Simulation summary

As3 In4 P1 in Pmm2, no. 25, (001) plane strained biaxially by +3.6% by DFT (LDA) -> V/N 27.4 Å3/atom
Au1 In3 Pd4 in P$\bar{6}$m2, no. 187 by DFT-PBEsol -> V/N 18.1 Å3/atom
S4 Ta1 W1 in P$\bar{3}$m1, no. 164 by DFT (LDA) (remark: doubtful) -> DOS within ~0.4 eV of E$_F$ 0.327 states/eV per atom
Co1 Fe5 Te6 in P$\bar{3}$m1, no. 164 by MACE-MPA-0 (machine-learned potential) -> formation energy from the elements 0.03 eV per atom
erbium metal in Fm$\bar{3}$m, no. 225, +1.6% [001] uniaxial strain by r2SCAN+D4 -> calculated E$_{gap}$ 0.00 eV; vs measured: unstrained Er (hcp): band gap = 0 eV (metallic, no gap)
Ag1 Al3 in R$\bar{3}$m, no. 166 by DFT-r2SCAN -> mean Fermi velocity ⟨v$_F$⟩ 10.51 10⁵ m/s
Mn2 Se1 Te1 in R$\bar{3}$m, no. 166 by DFT-PBEsol -> largest atomic spin magnetic moment 3.990 μ_B
Co2 Ni1 Si6 in Cmmm, no. 65 by GFN1-xTB (tight binding) -> relative energy E$_{rel}$ (reference: I4/mmm ordering) -2.120 meV per atom
wurtzite CdTe in P63mc, started as Cmc21 by DFT-r2SCAN -> V/N 35.3 Å3/atom; vs measured: CdTe (F-43m): volume = 34.01 Å³/atom (diffraction)
wurtzite MgTe in P63mc, -4.5% biaxial strain in the (0001) plane by DFT-PBEsol -> unit cell dimension a 4.357 Å, c 7.715 Å, mass density 3.978 g/cm³, mean nearest-neighbour distance 2.739 Å, shortest bond length from Mg to its first coordination sphere 2.739 Å, maximum first-shell Mg–neighbour separation r$_{max}$ 2.774 Å; vs measured: unstrained MgTe (hexagonal, P63mc): density = 3.86 g/cm³; unstrained MgTe (wurtzite, P63mc): a = 4.53, c = 7.34 Å
S2 Se3 Sn5 in R$\bar{3}$m, no. 166 by DFT-PBEsol -> V/N 25.8 Å3/atom
Cd1 Hg2 Te4 Zn1 in Pmm2, no. 25, +1.2% [001] uniaxial strain by DFT-r2SCAN -> V/N 33.7 Å3/atom
Al3 Ga1 O6 in R3, no. 146, ε$_{biax}$ = +2.4% in the (0001) plane, all other strains zero by HSE06@PBE -> calculated minimum direct band gap 5.635 eV; vs measured: Al3 Ga1 O6 (alloy, R-3c): band gap = 7.88 eV (film, XPS energy-loss onset)
YSb3Te6, sheet by DFT-HSE06 -> calculated E$_{gap}$ 1.26 eV
Co3 Ir3 Mo1 Ti1 in P$\bar{4}$m2, no. 115, (001) plane strained biaxially by -1% by PW91 -> DOS within ~0.2 eV of E$_F$ 0.642 states/eV per atom
Hf3Si3N8 in Imm2 by DFT-r2SCAN (remark: doubtful) -> directional harmonic mean hole mass ⟨1/m$_h$*⟩⁻¹ 2.013 m_e